First-principles data

Task: estimate the GGA-PBE result for tetragonal Ti-Al compound TiAl<sub>2</sub> (space group I4<sub>1</sub>/amd, No. 141).
Answer: a 3.967 Å and c-axis length 24.30 Å
Measurements on TiAl2 (I41/amd) find a = 3.971 Å (η, HfGa2 type).

Task: estimate the optB88-vdW result for a sheet of monoclinic PdSeO<sub>3</sub> (space group P2<sub>1</sub>/m, No. 11) (1-layer-thick film).
Answer: electron affinity 4.30 eV

Task: estimate the GGA-PBEsol result for v<sub>S</sub><sup>0</sup> in a sheet of Sb<sub>2</sub>STe<sub>2</sub> (relative to the pure elements, supercell of 35 atoms).
Answer: E<sub>f</sub> 1.35 eV

Q: What does PET-MAD-S 1.6 (machine-learned potential) give for In2Al3P3As2 (space group R3m)?
A: The bulk modulus K is 68 GPa.

Q: What does GGA-PBEsol give for cubic ordered Zn<sub>0.5</sub>Cd<sub>0.5</sub>In<sub>2</sub>O<sub>4</sub> (space group F-43m, No. 216)?
A: The V/N is 13.4 Å^3/atom.

Q: What does GGA-PBEsol give for the (110) CsCl-type FeRh surface (t<sub>film</sub> = 10.6 Å)?
A: The DOS within ~0.2 eV of E<sub>F</sub> is 0.867 states/eV per atom, the DOS spin polarization near E<sub>F</sub> is -64.57 % and the maximum local spin moment is 3.180 μ_B.

Q: What does GGA-PBEsol give for Sb<sub>Ge</sub> (site 1 of 2) in orthorhombic GeSe<sub>2</sub> (space group Fdd2, No. 43) (doped with 16.7% antimony)?
A: The total spin moment per cell is 1 μ_B and the maximum local spin moment is 0.159 μ_B.

Task: estimate the GGA-PBEsol result for a sheet of ordered InSbTe<sub>0.5</sub>Se<sub>2.5</sub>.
Answer: average nearest-neighbor distance ⟨d<sub>NN</sub>⟩ 2.767 Å, geometric thickness (center to center of the outermost atoms) 6.735 Å, a 4.023 Å, b 6.969 Å, average distance from Te to its 3 nearest neighbors 3.021 Å and average distance from Se to its 3 nearest neighbors 2.767 Å

Task: estimate the MEAM (force field) result for cubic Co-Cu compound CoCu<sub>2</sub> (space group Fm-3m, No. 225) (remark: without LO-TO splitting).
Answer: highest Γ-point phonon frequency 275 cm^-1

Task: estimate the GGA-PBEsol result for In<sub>Si</sub> (next to 2 Ge, 1 Ni and 5 Pt) in monoclinic Pt<sub>3</sub>NiGeSi<sub>3</sub> (space group Pm, No. 6) (site fraction 1/12).
Answer: a 5.528 Å, b 3.576 Å, c-axis length 5.953 Å, average bond length at the dopant site (8 nearest neighbors) 2.716 Å and ΔV/V (per-atom volumes) 1.761 %

Q: What does rev-vdW-DF2 give for Mo<sub>Se</sub><sup>0</sup> in 2H-MoSe<sub>2</sub> (space group P6<sub>3</sub>/mmc, No. 194) ((0001)-oriented, in-plane biaxial strain of +3.6%, supercell size 24 atoms)?
A: The maximum local spin moment is 1.401 μ_B.

Task: estimate the SevenNet-l3i5 (machine-learned potential) result for cubic Sc<sub>6</sub>In<sub>2</sub>CN (space group Fm-3m, No. 225).
Answer: bulk modulus K 94 GPa

Task: estimate the GGA-PBEsol result for rhombohedral manganese iron nitride MnFe<sub>3</sub>N (space group R-3m, No. 166) (remark: doubtful).
Answer: DOS within ~0.4 eV of E<sub>F</sub> 1.264 states/eV per atom and DOS spin polarization near E<sub>F</sub> -9.84 %

Q: What does GGA-PBE give for a neutral Ta-on-Hf antisite in HfTaC2 (space group R-3m) (32-atom cell)?
A: The DOS within ~0.4 eV of E<sub>F</sub> is 0.268 states/eV per atom.

Q: What does HSE06@PBE give for the (110) tetragonal CsTlClI surface (space group P4mm, No. 99) (t<sub>film</sub> = 13.7 Å)?
A: The IP is 5.28 eV.

Q: What does GGA-PBEsol give for cubic GeTe (space group Fm-3m, No. 225)?
A: The V/N is 25.5 Å^3/atom.
As measured, it has a volume of 27.16 Å³/atom (diffraction).